Simulation summary

Task: estimate the rVV10 result for triclinic C8H8Fe2N8O4S2 [P-1, No. 2] (remark: doubtful: a label or description may not fit the structure that was computed).
Answer: computed energy band gap 0.96 eV

Q: What does DFT-LDA give for orthorhombic Pd3FeB4 [Pmm2, No. 25] (uud state)?
A: The net spin moment is 0.04 μ_B/atom.

Q: What does r²SCAN give for tetragonal In2Ca3O6 [I4/mmm, No. 139]?
A: The hole effective mass mh* harmonically averaged over directions is 0.906 m₀ and the median of the optical transition energies is 7.808 eV.

Task: estimate the MS-PBEl result for Sc8ZrN6 [R-3].
Answer: DOS within ~0.4 eV of EF 0.335 states/eV per atom

Q: What does PET-MAD-S 1.6 (machine-learned potential) give for monoclinic In2KTlO2 [Cm, No. 8] (pressure: 4 GPa) (remark: doubtful: it relaxed to a cell whose proportions differ from the given one's by over 8%)?
A: The volume per atom is 20.0 A^3/atom.

Task: estimate the r²SCAN result for orthorhombic CuCaO2 [Cmmm, No. 65] ((010)-plane biaxial strain: +3%, cell clamped out of plane).
Answer: DOS within ~0.2 eV of EF 0.279 states/eV per atom, total energy per atom referenced to zero strain 18.95 meV atom⁻¹ and average in-plane normal stress (+ tensile, − compressive) 8.111 GPa

Q: What does revTPSS give for Y2BiO2 [I4/mmm]?
A: The DOS within ~0.2 eV of EF is 0.121 states/eV per atom.

Task: estimate the TPSSh result for monoclinic NbYPb2O6 [C2/m, No. 12] ((001)-plane biaxial strain: +2.4%, cell clamped out of plane).
Answer: computed energy band gap 3.06 eV

Q: What does HSE give for tetragonal Al4Ag2PtRh [P4mm, No. 99]?
A: The computed energy band gap is 0.00 eV.

Task: estimate the PET-OMat-S (machine-learned potential) result for cubic In2Rh [Fm-3m, No. 225].
Answer: Hill-averaged shear modulus GH 28.47 GPa, polycrystalline Young's modulus (Hill) 77.36 GPa, C11 128.9 GPa, C12 72.07 GPa, C44 28.50 GPa and Poisson's ratio (Hill) 0.358

Q: What does r²SCAN give for monoclinic PtNb5 [C2/m, No. 12]?
A: The bulk modulus K is 200 GPa.

Task: estimate the GGA-PBEsol result for perovskite cadmium titanate [Pnma, No. 62] (under uniaxial strain of -0.8% in the [001] direction).
Answer: volume per atom 10.9 A^3/atom
As measured, unstrained CdTiO3 (Pna21) has a volume of 11.03 Å³/atom (diffraction).

Q: What does MACE-MPA-0 (machine-learned potential) give for tetragonal Co2ZrY [P4/mmm, No. 123]?
A: The formation energy per atom is -0.22 eV atom⁻¹.

Q: What does r²SCAN give for triclinic C12H10Cl2ZnN2O4 [P-1, No. 2] (at the lattice parameters of C12H10Cl2HgN2O4)?
A: The electron effective mass m* is 5.49 m₀.

Task: estimate the rev-vdW-DF2 result for trigonal ordered Hf0.8Zr0.2S1.8Te0.2 [P3m1, No. 156] ((0001)-plane biaxial strain: +1%, cell clamped out of plane).
Answer: DOS within ~0.4 eV of EF 0.196 states/eV per atom, total energy per atom referenced to zero strain 2.095 meV atom⁻¹ and average in-plane normal stress (+ tensile, − compressive) 1.441 GPa

Q: What does HSE give for monoclinic ordered Sr2Mg0.5Zn0.5Sb2 [Cm, No. 8] (+0.75% biaxial strain parallel to (001))?
A: The computed energy band gap is 1.14 eV.

Task: estimate the vdW-DF-cx result for monoclinic SnTl2F2Cl4 [C2/m, No. 12] (+1% biaxial strain parallel to (001)).
Answer: computed Eg^dir 3.206 eV

Task: estimate the GGA-PBEsol result for tetragonal ordered CsSrAs0.5Sb0.5 [P4mm, No. 99].
Answer: hole effective mass mh* harmonically averaged over directions 1.009 m₀

Q: What does GGA-PBEsol give for orthorhombic TaLa3S7 [Cmcm, No. 63]?
A: The hole effective mass mh* harmonically averaged over directions is 0.372 m₀.

Q: What does PET-OMAD-S (machine-learned potential) give for hexagonal PdLa2As2 [P6_3/mmc, No. 194] (+2% biaxial strain parallel to (0001))?
A: The total energy per atom referenced to zero strain is 7.520 meV atom⁻¹ and the average in-plane normal stress (+ tensile, − compressive) is 2.412 GPa.

Task: estimate the HSE result for Al3N2As [R32].
Answer: computed energy band gap 2.62 eV

Task: estimate the GGA-PBEsol result for monoclinic Au2In3Sb5 [C2/m, No. 12].
Answer: formation energy per atom -0.03 eV atom⁻¹

Q: What does GGA-PBEsol give for orthorhombic PdV2 [Cmmm, No. 65]?
A: The DOS within ~0.4 eV of EF is 1.191 states/eV per atom and the configurational energy (Fmmm ordering taken as zero) is 85.29 meV atom⁻¹.

Task: estimate the r²SCAN result for NiCo6Ge [P-6m2] (+0.75% biaxial strain in the (0001) plane).
Answer: net spin moment 1.37 μ_B/atom